NaLuTe$_2$ (No. 166) was studied in an optimally tuned hybrid (PBE-based, with a spin-orbit correction), where its offset of the lowest direct gap above the band gap, calculated with the optimally tuned hybrid equals 1.33 eV.
bixbyite gadolinium sesquioxide was studied in PBEsol ΔSCF, scaled to measurement, where its est. first 4f-to-5d transition energy of Ce(III) in absorption equals 2.60 eV.
Within revTPSS, FeIr$_5$ (No. 12) is found to have a net magnetization of 0.00 μB/atom.
Ni$_5$Ge$_3$ (101) (No. 15) (no spin) was studied in r²SCAN, where its surface energy σ equals 1.46 J m⁻².
Y$_2$In (012) (No. 62) was studied in r²SCAN, where its surface energy σ equals 1.10 J m⁻².
Within r²SCAN, ThCr2Si2-type LaPd$_2$As$_2$ is found to have a net magnetization of 0.00 μB/atom.
Sr$_2$GeTe$_2$Se$_2$ (No. 11) was studied in r²SCAN+rVV10, where its modulus of rigidity (G) equals 17 GPa and its Young's modulus equals 44 GPa.
Within an optimally tuned hybrid (PBE-based, with a spin-orbit correction), wurtzite-derived zinc silicon nitride is found to have an offset of the lowest direct gap above the band gap, calculated with the optimally tuned hybrid of 0.31 eV.
Within r²SCAN, Ti$_4$BN$_2$ (No. 2) is found to have a calculated E$_{gap}$ of 0.00 eV.
Ti$_2$Ge$_3$Si (No. 51) was studied in r²SCAN, where its modulus of rigidity (G) equals 88 GPa and its Young's modulus equals 211 GPa.
Within HSE, RbCO (No. 139) is found to have a calculated E$_{gap}$ of 3.50 eV.
TmRuSi (No. 62) was studied in r²SCAN, where its heat of formation equals -0.92 eV per atom.
Within r²SCAN, scheelite-type hafnium(IV) silicate (No. 88) is found to have a heat of formation of -3.38 eV per atom. Experiment gives HfSiO4 (hafnon (zircon structure), I41/amd) a formation enthalpy of -2050.6 kJ/mol (298 K, drop solution calorimetry).
ScNb$_2$O$_6$ (010) (No. 14) was studied in r²SCAN, where its surface energy σ equals 0.97 J m⁻².
Sr$_2$(CN$_2$)Cl$_2$ (No. 12) was studied in r²SCAN+rVV10, where its heat of formation equals -1.87 eV per atom.
Within r²SCAN, against HSE06's band edges, Mn on Ga's site in Ga3AlP4 (I-42m) is found to have an acceptor ionisation energy (E$_A$ − E$_V$) of 0.72 eV and a deepest defect transition level, from the nearer of the VBM and CBM of 0.72 eV.